Simulation summary

formula  symmetry  system  method  remark  top zone-centre optical mode [1/cm]  experiment
cubic O₄Zn₂Zr  Fd3̄m  -  DFT-r2SCAN  without LO-TO splitting  753  -
Ti3TaSe6Te2  P2/m  on the lattice of Hf3TaSe6Te2  rVV10  without LO-TO splitting  253  -
trigonal Ca₃Cu₂P₄Zn₂  P3̄m1  -  PET-MAD-S 1.6 (machine-learned potential)  without LO-TO splitting  308  -
monoclinic Cd₃STe₄Zn₂  Cm  (010) plane strained biaxially by -3.6%, remaining dimensions unchanged  DFT-r2SCAN  without LO-TO splitting  316  -
trigonal BaO₆PbW  P312  -  DFT-r2SCAN  without LO-TO splitting  765  -
orthorhombic AuPd₃W₂  Pmm2  [001] axis strained uniaxially by +2.4%  CHGNet 0.3.0 (machine-learned potential)  without LO-TO splitting  161  -
cubic Br₃ClRb₄  Pm3̄m  [110] axis strained uniaxially by +2.4%  DFT-HSE06  without LO-TO splitting  92  -
monoclinic F₈MgY₂  C2/m  [010] axis strained uniaxially by +3%  r2SCAN+D3(BJ)-ATM  without LO-TO splitting  618  -
GaB2P3  P3m1  +0.8% biaxial strain in the (0001) plane  DFT-r2SCAN  without LO-TO splitting  766  -
rhombohedral BeSeTeZn  R3m  -  PET-OMat-S (machine-learned potential)  without LO-TO splitting  505  -
tetragonal CaLaYZn  I4/mmm  -  DFT-r2SCAN  without LO-TO splitting  173  -
rhombohedral MoO₁₂Y₆  R3̄  -  DFT-PBEsol  without LO-TO splitting  747  -
Ti2ZrVGe2  P-4m2  -0.5% biaxial strain in the (001) plane  DFT-HSE06  without LO-TO splitting  349  -
tetragonal LaP₂Sc  P4/mmm  -  HSE12s  without LO-TO splitting  325  -
ZnTe  P6422  +2.4% biaxial strain in the (11-20) plane  DFT-HSE06  without LO-TO splitting  182  unstrained ZnTe (zinc blende, F-43m): highest zone-centre phonon 177 cm⁻¹ (single crystal, 300 K, off-resonance Raman)
tetragonal O₅Ra₄Sr  I4/m  -  DFT-PBEsol  without LO-TO splitting  290  -
orthorhombic Cu₃Ge  -  -  DFT-r2SCAN  without LO-TO splitting  241  -
TaNb2N3  P4/mmm  -  WC  without LO-TO splitting  565  -
ZrWS4  Cm  -  HSE06+D3(BJ)  without LO-TO splitting  419  -
monoclinic KO₂Rb  C2/c  [001] axis strained uniaxially by +1.5%  DFT-HSE06  without LO-TO splitting  887  -
orthorhombic Pb₃SSe₂SnTe  Pmm2  [100] axis strained uniaxially by +1%  DFT-r2SCAN  without LO-TO splitting  199  -
monoclinic PtSSe  C2/m  -  PET-OMat-S+D3(BJ) (machine-learned potential)  without LO-TO splitting  331  -
trigonal CsScSe₂  P3̄m1  -  DFT-PBEsol  without LO-TO splitting  270  -
orthorhombic CrZr₅  Cmmm  -  PET-OMat-S (machine-learned potential)  doubtful: it relaxed to a cell whose proportions differ from the given one's by over 8%; without LO-TO splitting  210  -
rock-salt TaC  Fm-3m  -  PET-OMat-S (machine-learned potential)  without LO-TO splitting  519  -
B2 TiCo  Pm-3m  +2% biaxial strain in the (110) plane  DFT-r2SCAN  without LO-TO splitting  243  -
tetragonal B₂LaRuZn  I4̄m2  -  PET-OMat-S (machine-learned potential)  without LO-TO splitting  481  -
orthorhombic PbSe₂Zn  Pmn2₁  -  PET-OMAD-S (machine-learned potential)  without LO-TO splitting  223  -
rhombohedral Br₆Li₂RbSb  R3̄  +0.8% (0001) biaxial strain  vdW-DF-cx  without LO-TO splitting  307  -
delta′-NbN  P63/mmc  -  DFT-HSE06  without LO-TO splitting  693  -
MoZn3  P4/mmm  -  DFT-PBEsol  without LO-TO splitting  230  -
InGaPAs  P3m1  -0.8% biaxial strain in the (10-10) plane  PET-OMAD-S (machine-learned potential)  without LO-TO splitting  353  -